1. Sr3Rh4Zn2 [C2/m]: PET-OMAD-S (machine-learned potential) bulk elastic modulus 76 GPa
2. SnGeSi [P-3m1], neutral Si-on-Sn antisite, 24-atom cell: HSE mean density of states in a window of roughly ±0.4 eV centred on EF 0.128 states/eV per atom
3. Hf4CuGaC2 [P-6m2], Ni substituting for Cu, 1 in 4: MS0 (remark: doubtful: it includes the strain energy of another functional's geometry) substitution energy E_sub -0.31 eV
4. Fe2Co3Ni3 [P-4m2], Mo substituting for Fe (next to 8 Co and 4 Ni), 1 in 8: GGA-PBEsol substitution energy E_sub 0.23 eV
5. Y3Sb2S [P-3m1]: optB88-vdW mean density of states in a window of roughly ±0.2 eV centred on EF 0.297 states/eV per atom
6. NbPt2Pd6 [C2/m]: HSE12s calculated E_gap 0.00 eV
7. Sr2Au3Zn4Al [C222]: r²SCAN c-axis lattice parameter 11.27 Å
8. Fe4IrCoSi2 [P-4m2], neutral Co-on-Ir antisite, 32-atom cell: r²SCAN (remark: doubtful: the result may have an error that comes from the set-up or the analysis) mean radial shift ⟨Δr⟩ of the defect's first neighbours (negative if inward) -0.040 Å
9. Ti6CuTe2(10-10) slab [P-62m], thickness t = 6.1 Å: r²SCAN mean density of states in a window of roughly ±0.2 eV centred on EF 1.538 states/eV per atom
10. Ti3AlC2 MAX phase, substitutional P on the C site (P_C), 1 out of 16: mBEEF (remark: doubtful: it includes the strain energy of another functional's geometry) substitution energy E_sub 1.28 eV
11. TiSi2 [P2_1/m]: PET-OMat-S (machine-learned potential) shear modulus (VRH average) 92.32 GPa, VRH-averaged elastic modulus E 223.6 GPa, Hill-averaged Poisson ratio 0.211, longitudinal sound speed in the polycrystalline material 7.936 km s⁻¹, vt (polycrystal) 4.804 km s⁻¹, θD^el 649.8 K [measured: TiSi2 (Fddd): shear modulus = 115 GPa, Poisson's ratio = 0.24, longitudinal speed of sound = 8.63 km/s (at room temperature, from the elastic constants, on a single crystal), transverse speed of sound = 5.34 km/s (at room temperature, from the elastic constants, on a single crystal), Debye temperature = 727 K (single crystal, from elastic constants, Hill average of Nakamura's measured single-crystal elastic constants); TiSi2 (orthorhombic, Fddd): Young's modulus = 270 GPa]
12. BaAs2P [C2/m]: HSE calculated lowest direct band-gap energy E_dir 1.472 eV, hole effective mass (harmonic mean over directions) 0.555 m0
13. ordered In0.625Ga0.375P [P1], substitutional Pb on the In site (Pb_In) (site 1 of 5), 1 out of 10: optB88-vdW (remark: doubtful: it includes the strain energy of another functional's geometry) substitution energy E_sub 1.46 eV
14. BaCuSn(100) slab [P4/nmm], thickness t = 4.7 Å: LDA (remark: doubtful: it includes the strain energy of another functional's geometry) surface energy γ 0.86 J m-2
15. In2Ga2Se3Te [Pm], 2D slab, 3-layer: PBEsol+D3(BJ) calculated lowest direct band-gap energy E_dir 0.697 eV
16. PbCdSnTe3(100) slab [Imm2], thickness t = 6.6 Å: GGA-PBEsol work function 4.45 eV
17. Cs2SiS3 [C2/m], neutral Si vacancy (V_Si), 36 atoms/cell: GGA-PBEsol net spin magnetic moment per cell 2 μB, largest atomic spin magnetic moment 0.454 μB
18. Ti4Ru(10-10) slab [R-3m], thickness t = 5.1 Å: HSE03 calculated E_gap 0.00 eV
19. GdPdBi [F-43m]: MACE-MPA-0 (machine-learned potential) heat of formation -0.95 eV per atom
20. Cu4Al(001) slab [P2_1/m], thickness t = 12.7 Å: LDA (remark: doubtful: it includes the strain energy of another functional's geometry) surface energy γ 2.15 J m-2
21. LiScAuAl [F-43m], substitutional Yb on the Sc site (Yb_Sc), 1 out of 8: r²SCAN (remark: doubtful) substitution energy E_sub 0.49 eV
22. RhAl3 [P63/mmc], (11-20) surface, 4.3 Å film: HISS (remark: doubtful) mean density of states in a window of roughly ±0.2 eV centred on EF 0.238 states/eV per atom
23. Ti2IrRh9 [P4/mmm], neutral Ti antisite on the Ir site (Ti_Ir), 48-atom supercell, referenced to the pure elements: MACE-MPA-0 (machine-learned potential) E_f -2.67 eV
24. chalcopyrite ZnSnP2 [I-42d], substitutional Ta on the Zn site (Ta_Zn), 1 out of 8: HSE calculated widest gap in the density of states around EF 0.441 eV, calculated energy of the lowest unoccupied state relative to the highest occupied state 0.000 eV [measured: ZnSnP2 (chalcopyrite, I-42d): band gap = 1.45 eV (300 K, direct, undoped)]